With rVV10+U, we obtain for half-Heusler ErPtSb a magnetization M of 1.00 μB per atom. As measured, unstrained FePt (P4/mmm) has a net moment of 1.7 μB/atom. With r²SCAN-L, we obtain for fct FePt (+1% [100] uniaxial strain) a magnetization M of 1.68 μB per atom. With rev-vdW-DF2, we obtain for Sr3Mg2CoO6 (C2) a magnetization M of 0.25 μB per atom. With r²SCAN+SOC, we obtain for TaIrTiAl (F-43m) (remark: not the ground state) a magnetization M of 0.73 μB per atom.